When Al₄La₂O₉ [Pbam, no. 55] is calculated with an estimate of Ce³⁺'s light (r2SCAN+U ΔSCF and a learned potential's force constants, scaled to measurement), the est. Ce(III) 5d-to-4f transition energy in emission is 2.03 eV.
We ran an estimate of Ce³⁺'s light (r2SCAN+U ΔSCF and a learned potential's force constants, scaled to measurement) on Al₂Li₂N₂O₂Sr [P4₂/m, no. 84] and found that its est. Ce(III) 5d-to-4f transition energy in emission is 2.40 eV.
We ran an estimate of Ce³⁺'s light (r2SCAN+U ΔSCF and a learned potential's force constants, scaled to measurement) on Cl₄I₂LaY [Amm2, no. 38] and found that its est. Ce(III) 5d-to-4f transition energy in emission is 2.90 eV.
We ran an estimate of Ce³⁺'s light (r2SCAN+U ΔSCF and a learned potential's force constants, scaled to measurement) on K2LiGdH6 [Fm-3m] (remark: in a strongly distorted host) and found that its est. Ce(III) 5d-to-4f transition energy in emission is 1.95 eV.
When B₆HfMgO₁₈Sr₆ [R-3, no. 148] is calculated with an estimate of Ce³⁺'s light (r2SCAN+U ΔSCF and a learned potential's force constants, scaled to measurement), the est. Ce(III) 5d-to-4f transition energy in emission is 3.45 eV.
We ran an estimate of Ce³⁺'s light (PBEsol ΔSCF and a learned potential's force constants, scaled to measurement) on Al₃CaHfO₁₂ScY₂ [Ibca, no. 73] and found that its est. Ce(III) 5d-to-4f transition energy in emission is 2.70 eV.
When Ca₃Li₄N₆Si₂ [C2/m, no. 12] is calculated with an estimate of Ce³⁺'s light (r2SCAN+U ΔSCF and a learned potential's force constants, scaled to measurement), the est. Ce(III) 5d-to-4f transition energy in emission is 1.48 eV.
We ran an estimate of Ce³⁺'s light (r2SCAN+U ΔSCF and a learned potential's force constants, scaled to measurement) on RbSrCl3 [R-3] and found that its est. Ce(III) 5d-to-4f transition energy in emission is 3.56 eV.
We ran an estimate of Ce³⁺'s light (r2SCAN+U ΔSCF and a learned potential's force constants, scaled to measurement) on MgO₄SiSr [Pnma, no. 62] and found that its est. Ce(III) 5d-to-4f transition energy in emission is 3.12 eV.
When Al₄La₄Li₁₀O₂₀SiSr [Cm, no. 8] is calculated with an estimate of Ce³⁺'s light (PBEsol ΔSCF and a learned potential's force constants, scaled to measurement), the est. Ce(III) 5d-to-4f transition energy in emission is 2.99 eV.
When Li2SrO2 [P-3m1] is calculated with an estimate of Ce³⁺'s light (r2SCAN+U ΔSCF and a learned potential's force constants, scaled to measurement), the est. Ce(III) 5d-to-4f transition energy in emission is 2.42 eV.
We ran an estimate of Ce³⁺'s light (PBEsol ΔSCF and a learned potential's force constants, scaled to measurement) on chalcopyrite CaGeN₂ and found that its est. Ce(III) 5d-to-4f transition energy in emission is 2.63 eV.
When NaGdSi2N4 [I-4] is calculated with an estimate of Ce³⁺'s light (r2SCAN+U ΔSCF and a learned potential's force constants, scaled to measurement), the est. Ce(III) 5d-to-4f transition energy in emission is 2.82 eV.
When AlBaLaO₅Sr [Ima2, no. 46] is calculated with an estimate of Ce³⁺'s light (PBEsol ΔSCF and a learned potential's force constants, scaled to measurement), the est. Ce(III) 5d-to-4f transition energy in emission is 2.58 eV.
We ran an estimate of Ce³⁺'s light (r2SCAN+U ΔSCF and a learned potential's force constants, scaled to measurement) on Li3La(CN2)3 [R3c] and found that its est. Ce(III) 5d-to-4f transition energy in emission is 2.97 eV.
When H₈La₃Na₁₁O₆ [Cmmm, no. 65] is calculated with an estimate of Ce³⁺'s light (PBEsol ΔSCF and a learned potential's force constants, scaled to measurement), the est. Ce(III) 5d-to-4f transition energy in emission is 2.18 eV.